rhombohedral MgIn₂SnO₆ (space group R3, #146) by r²SCAN -> D_calc 6.52 g/cc, decomposition energy (negative if stable) 19 meV atom⁻¹, atomization energy per atom 4.73 eV atom⁻¹
triclinic BiCuW₂O₈ (space group P1̄, #2) by an optimally tuned hybrid with spin-orbit coupling -> calculated electronic band gap 2.67 eV; vs measured: smallest direct gap = 1.95 eV (triclinic, powder, UV-vis absorption)
rhombohedral Mg₃In₂Se₆ (space group R3, #146) by G0W0 with spin-orbit coupling -> calculated electronic band gap 2.56 eV
triclinic Y₇HfSi₈O₂₈ (space group P1, #1) by r²SCAN -> volume per atom 12.8 Å^3/atom